Computed values

| formula | symmetry | case | measured | theory | remark | result |
|---|---|---|---|---|---|---|
| β-magnesium pyrovanadate | - | - | - | hybrid DFT (HSE06) | - | calculated direct gap Eg,dir 4.598 eV; directional harmonic mean hole mass ⟨1/mh*⟩⁻¹ 2.996 m_0 |
| SnGe3S2TeSe | Cm | at 1 GPa | - | hybrid DFT (HSE06) | - | calculated direct gap Eg,dir 0.270 eV |
| Mg2ZrTiO6 | R3 | - | - | hybrid DFT (HSE06) | - | calculated direct gap Eg,dir 5.258 eV |
| Al3BAs4 | Cm, No. 8 | - | - | hybrid DFT (HSE06) | - | calculated direct gap Eg,dir 1.647 eV |
| Cs2CaCd2S4 | C2/m, No. 12 | - | - | evGW0@PBEsol | - | calculated direct gap Eg,dir 3.300 eV |
| RbCl3 | R-3m, No. 166 | in the KCl3 lattice | - | DD-r²SCANH | - | calculated direct gap Eg,dir 6.173 eV |
| ordered In0.8Al0.2P | I-4m2, No. 119 | - | In0.8Al0.2P (P63mc): band gap = 1.8 eV (nanostructure, 300 K, broad cathodoluminescence peak assigned to the shell) | hybrid DFT (HSE06) | - | calculated direct gap Eg,dir 1.800 eV |
| Sr2La2ZnW2O12 | R-3 | - | - | hybrid DFT (HSE06) | - | calculated direct gap Eg,dir 4.781 eV |
| C2HgN2S2 | C2/m, No. 12 | - | - | r²SCAN+D4 | - | calculated direct gap Eg,dir 2.691 eV |
| Hf2ZrTiO8 | Pm | +1% uniaxial strain along [001] | - | DFT (PBEsol) | - | calculated direct gap Eg,dir 3.619 eV |
| Al3PAsSb | P3m1, No. 156 | - | - | B3LYP | - | calculated direct gap Eg,dir 1.915 eV |
| RuIn3 | P42/mnm, No. 136 | biaxial ε∥ = +3%, (110) plane | - | DFT-LDA | doubtful: the gap is so narrow that the bands may be crossed or inverted | calculated direct gap Eg,dir 0.257 eV |